Simulation summary

* cubic double perovskite Sr2MnWO6 (Fm-3m): PBEsol (remark: doubtful) average volume per atom 12 A^3/atom; vs experimental value: Sr2MnWO6 (P21/c): volume 12.92 Å³/atom (diffraction)
* MnPS3 (C2/m), +1.5% uniaxial strain along [010]: LDA computed energy gap 0.8 eV; vs experimental value: unstrained MnPS3 (C2/m): optical gap 2.94 eV (with localised transitions between d levels at lower energies, at 5 K)
* rutile GeO2 (P4_2/mnm): HSE06 computed minimum direct band gap 3.094 eV; vs experimental value: band gap 4.68 eV (rutile)
* B2GdRu2 (Fddd): PBE+U net magnetic moment μ 1.4 μ_B/atom
* Ge4S7Se (P3m1): PET-MAD-S 1.6+D3(BJ) (machine-learned potential) E_f -0.3 eV/atom
* B4N3Sb (P-6m2): LDA E_f 1.0 eV/atom
* GdRh2Pt2 (Fddd): PBE+U average volume per atom 19 A^3/atom
* MgO3Zn2 (Cm), +3.6% biaxial strain in the (100) plane, other dimensions held: PBEsol computed energy gap 1.2 eV; vs experimental value: MgO3Zn2 (alloy, P63mc): band gap 3.99 eV (film, optical transmission)
* MnS3Sb (R-3), -1.6% biaxial strain in the (0001) plane: rVV10 computed minimum direct band gap 0.632 eV
* O4SiSn (C2), +3% biaxial strain in the (100) plane, other dimensions held: vdW-DF-cx electron band mass 0.66 m_e
* Ni3O6Te (R3), +1% biaxial strain in the (0001) plane: PBEsol (remark: doubtful: the gap is so narrow that the bands may be inverted) orientationally averaged effective hole mass (harmonic average) 2.501 m_e
* Co4SiY (P-6m2): PBE+D2 near-Fermi-level density of states (DOS, window half-width ≈ 0.2 eV) 1.155 states/eV per atom, spin polarization P close to the Fermi level -63.28 %, maximum spin magnetic moment on a single atom 1.500 μB; vs experimental value: Co4SiY (hexagonal CaCu5-type, P6/mmm): ordered moment 0.56 μB (for Co, 5 K, powder neutron diffraction)
* TiSnSi2O8 (P3), P3 order with 50% unlike pairs: rigid-ion Morse (force field) energy difference ΔE with respect to the P3 arrangement having 25% dissimilar-atom pairs -11.73 meV/atom
* rock-salt CdS (Fm-3m): PBE static k value 38; vs experimental value: CdS (P63mc): static permittivity 8.9 (300 K)
* Br3CsGeI3Rb (C2), on the lattice of CsRbSnBr3I3: PBEsol (remark: doubtful: the gap is so narrow that the bands may be inverted) electron band mass 0.44 m_e
* GaAl3PAs3 (R3m), +1% biaxial strain in the (0001) plane: PBE computed energy gap 1.2 eV